| formula | symmetry | system | functional | V/N [Å³/atom] | experiment |
|---|---|---|---|---|---|
| alpha-MgCl2 | R-3m | - | PET-OMat-S+D3(BJ) (machine-learned potential) | 22 | volume = 21.88 Å³/atom (diffraction) |
| orthorhombic Hf3N2O3 | Cmcm | - | PET-OMAD-S (machine-learned potential) | 14 | - |
| orthorhombic CoCdF4 | Cmmm | - | vdW-DF-cx | 14 | - |
| orthorhombic NiPtGe2 | Pmc21 | - | MACE-MPA-0 (machine-learned potential) | 15 | - |
| monoclinic Mo3TiSe4Te4 | Pm | (001) plane strained biaxially by +2.4% | rev-vdW-DF2 | 24 | - |
| IrSn4 | Ccce | - | GGA-PBE | 24 | IrSn4 (I41/acd): volume = 22.66 Å³/atom (diffraction) |
| Cd3GaN | Pm-3m | - | RPBE | 21 | - |
| ZrCuSiAs | P4/nmm | -2% biaxial strain in the (001) plane | GGA-PBEsol | 15 | - |
| monoclinic SiGe | Pm | -3% [001] uniaxial strain | Tersoff (force field) | 21 | - |
| NbMoN2 | Pnnm | - | GGA-PBEsol | 10 | - |
| Ga2Al3Sb5 | C2 | - | PET-OMat-S (machine-learned potential) | 30 | - |
| half-Heusler lithium zinc phosphide | - | +0.5% [001] uniaxial strain | LDA | 15 | unstrained LiZnP (F-43m): volume = 16.08 Å³/atom (diffraction) |
| orthorhombic ZnHg3MgTe5 | Imm2 | (100) plane strained biaxially by -0.75% | PET-OMAD-S (machine-learned potential) | 33 | - |
| trigonal HfTe2 (hafnium ditelluride) | P-3m1 | - | LDA | 28 | - |
| cubic Mo4ZrHf | F-43m | under 5 GPa | r²SCAN+D3(BJ)-ATM+SOC | 18 | - |
| fluorite-type strontium fluoride | - | (110) plane strained biaxially by -1% | PET-OMat-S (machine-learned potential) | 17 | unstrained SrF2 (Fm-3m): volume = 15.54 Å³/atom (diffraction) |
| wurtzite boron nitride | - | +0.5% [0001] uniaxial strain | GGA-PBE | 6 | unstrained BN (F-43m): volume = 5.91 Å³/atom (diffraction) |
| cubic Mo (molybdenum) | Im-3m | - | PET-MAD-S 1.6 (machine-learned potential) | 16 | volume = 15.59 Å³/atom (diffraction) |
| beta-AgLi | Pm-3m | +1% [110] uniaxial strain | PET-OMat-S (machine-learned potential) | 16 | unstrained AgLi (Pm-3m): volume = 15.90 Å³/atom (diffraction) |
| α-sodium metavanadate | - | - | PBE+U | 15 | NaVO3 (Cc): volume = 13.74 Å³/atom (diffraction) |
| cubic LiBaF3 (lithium barium fluoride) | Pm-3m | - | PBE+D3 | 13 | - |
| Ta3Nb3V2N8 | P3m1 | -2.4% biaxial strain in the (0001) plane | GGA-PBEsol | 10 | - |
| rhombohedral barium titanate | - | - | GGA-PBEsol | 13 | volume = 12.84 Å³/atom (diffraction) |
| cubic CsCdF3 (cesium cadmium fluoride) | Pm-3m | - | PET-OMat-S+D3(BJ) (machine-learned potential) | 19 | - |